{"compound": "Sn4Se3S", "space_group": "Cm", "experimental value": "Sn4Se3S (alloy, Pnma): band gap = 0.99 eV (77 K)", "method": "r2SCANh", "calculated band gap [eV]": 1.2}